First-principles data

chalcopyrite LiInTe2 [I-42d], +1.6% biaxial strain in the (110) plane
functional: B1WC
calculated lowest direct band-gap energy E_dir: 2.175 eV
measured: unstrained LiInTe2 (tetragonal, I-42d): band gap = 1.5 eV (direct)

ordered Cd0.75Zn0.25O [P-43m, cubic], -1% equibiaxial strain in (110)
functional: HISS
calculated lowest direct band-gap energy E_dir: 2.020 eV
strain energy E_s: 1.442 meV per atom
⟨σ_∥⟩ (tension positive): -1.543 GPa
measured: unstrained Cd0.75Zn0.25O (alloy, Fm-3m): optical gap = 2.8 eV